Calculated properties

rhombohedral barium titanium oxide (R3m) by PBEsol -> a-axis length 5.635 angstrom, lattice parameter c 6.923 angstrom, volumetric mass density 6.101 g/cm^3, mean nearest-neighbour distance 2.064 angstrom, average nearest-neighbor distance around Ba (CN = 12) 2.822 angstrom [experimental value: a = 5.655, c = 6.955 Å (diffraction); BaTiO3 (P4mm): density = 6.04 g/cm³]
cuprostibite (dicopper antimonide), $\mathrm{Au_{Cu}}$ (9-fold site), 1 in 16 by PBEsol -> a-axis length 3.988 angstrom, lattice parameter c 6.067 angstrom, average bond length at the dopant site (9 nearest neighbors) 2.762 angstrom, atomic volume change ΔΩ/Ω$_{0}$ 2.252 %
rock-salt NbC (Fm-3m) by r2SCAN -> a-axis length 4.481 angstrom, volumetric mass density 7.745 g/cm^3, mean nearest-neighbour distance 2.241 angstrom, closest atom–atom distance 2.241 angstrom [experimental value: a = 4.471 Å (cubic), density = 7.78 g/cm³ (B1 (rock salt))]
TiMoSe4 (P-6m2), Nb substituting for Ti, 11.1% Nb by r2SCAN+D3(BJ) -> a-axis length 3.384 angstrom, lattice parameter c 12.83 angstrom, average bond length at the dopant site (6 nearest neighbors) 2.564 angstrom, atomic volume change ΔΩ/Ω$_{0}$ 0.023 %
HfMoSi$_{2}$C$_{4}$ (P3m1) by r2SCAN -> a-axis length 3.224 angstrom, lattice parameter c 10.96 angstrom
W2NbCrN4 (P3m1) by r2SCAN -> a-axis length 2.840 angstrom, lattice parameter c 22.45 angstrom
CuZnO2 (P3m1), P substituting for O (next to 3 Cu and 1 Zn), 1 in 18 by PBEsol -> a-axis length 3.201 angstrom, lattice parameter c 5.323 angstrom, average bond length at the dopant site (4 nearest neighbors) 2.206 angstrom, atomic volume change ΔΩ/Ω$_{0}$ 2.509 %
trigonal selenium (P3$_{2}$21), $\mathrm{Cl_{Se}}$, 1 in 27 by PBE+D3(BJ) -> a-axis length 4.029 angstrom, lattice parameter c 5.201 angstrom, average bond length at the dopant site (2 nearest neighbors) 2.845 angstrom, atomic volume change ΔΩ/Ω$_{0}$ -0.689 %
TiSiO4 (P21) by PBEsol -> a-axis length 5.588 angstrom, b lattice parameter 9.111 angstrom, lattice parameter c 5.589 angstrom, volumetric mass density 1.886 g/cm^3, mean nearest-neighbour distance 1.653 angstrom, β (conventional cell) 120.0 °
TiSnS$_{3}$Se (P3m1), $\mathrm{Zr_{Sn}}$, 1 in 4 by PBE+D3(BJ) -> a-axis length 3.552 angstrom, lattice parameter c 11.57 angstrom, average bond length at the dopant site (6 nearest neighbors) 2.555 angstrom, atomic volume change ΔΩ/Ω$_{0}$ -0.048 %
Pd$_{5}$CdSe (P4/mmm) by PBE -> a-axis length 4.067 angstrom, lattice parameter c 7.128 angstrom [experimental value: a = 4.006, c = 7.005 Å (powder XRD)]
nickel cobalt sulfide (NiCo$_{2}$S$_{4}$) (I4$_{1}$/amd) by PBE -> a-axis length 6.609 angstrom, lattice parameter c 9.332 angstrom